Simulation summary

crystal & space group & system & method & remark & result & expt. \\
\hline
Ca2AgAl7 & P4mm & - & DFT-LDA & - & density of electronic states g(E) within roughly 0.2 eV on either side of the Fermi level 0.223 states/eV per atom & - \\
silver lead bromide AgPbBr3 & Pm & - & r²SCAN+rVV10 & - & formation enthalpy -0.91 eV/atom & - \\
Nb-Al-Mn compound NbAl2Mn3 & P4/mmm & fixed HfAl2Mn3 cell & LDA (VWN) & - & density of electronic states g(E) within roughly 0.2 eV on either side of the Fermi level 1.182 states/eV per atom; spin polarization P close to the Fermi level -53.69 % & - \\
scandium yttrium aluminum nitride Sc2YAl2N5 & R3m & - & DFT (PBEsol) & without LO-TO splitting & highest phonon wavenumber at q = 0 (without LO–TO splitting) 698 cm⁻¹ & - \\
TiNBr & R-3m & fixed ZrNBr cell & GW (G0W0 from r²SCAN) & - & calculated E_g (direct) 2.268 eV & - \\
rock-salt ZnO & Fm-3m & -0.75% biaxial strain in the (110) plane & DD-RSH-CAM & - & calculated E_g (direct) 4.638 eV & unstrained ZnO (hexagonal, P63mc): band gap 3.35 eV \\
LaAlTe2 & Pm & - & GW (G0W0 from r²SCAN) & - & calculated VBM–CBM gap 0.78 eV & - \\
BaSrSnTe3 & C2/m & - & MACE-MPA-0 (machine-learned potential) & - & modulus of rigidity (Hill average) 18.17 GPa; Young's modulus (Voigt–Reuss–Hill average) 44.55 GPa; frequency of the highest optical mode at Γ in the computed cell 141.7 cm⁻¹; alloy formation enthalpy from the P-3m1 parent compounds Ba2SnTe3 and Sr2SnTe3 1.670 meV per atom; Poisson's ratio (Voigt–Reuss–Hill average) 0.226; polycrystalline P-wave velocity 3.144 km s⁻¹ & - \\
Ru-Co compound Ru2Co & P63/mmc & - & optPBE-vdW & - & magnetic moment per atom 0.43 μB/atom & - \\
strontium calcium telluride SrCa2Te3 & P-3m1 & - & r2SCAN meta-GGA & - & elastic modulus C13 25.65 GPa; elastic modulus C33 64.07 GPa; elastic modulus C44 30.95 GPa; Poisson's ratio (Voigt–Reuss–Hill average) 0.234; polycrystalline P-wave velocity 4.010 km s⁻¹; polycrystalline shear wave velocity 2.364 km s⁻¹ & - \\
rock-salt InSe & Fm-3m & +1% uniaxial strain along [001] & DFT (PBEsol) & without LO-TO splitting & highest phonon wavenumber at q = 0 (without LO–TO splitting) 105 cm⁻¹ & unstrained InSe (gamma (layered), R3m): highest zone-centre phonon 227 cm⁻¹ (Raman) \\
MgS & F-43m & - & DFT (PBEsol) & - & total (electronic + ionic) dielectric constant 6.7 & MgS (rock salt, Fm-3m): static permittivity 11 \\
Ca2ScAgO4 & P4/mmm & - & TASK & doubtful & directionally averaged hole effective mass (harmonic mean) 1.073 m₀ & - \\
RbCdLaF6 & P312 & - & DFT (PBEsol) & - & mean atomic volume 21.1 Å^3/atom & - \\
double perovskite Sr2AlTaO6 & Fm-3m & -1.2% [001] uniaxial strain & PET-OMat-S (machine-learned potential) & - & mean atomic volume 12.1 Å^3/atom & - \\
Nb-Pd-Al compound NbPd2Al & P4/mmm & - & DFT (PBEsol) & without LO-TO splitting & highest phonon wavenumber at q = 0 (without LO–TO splitting) 314 cm⁻¹ & - \\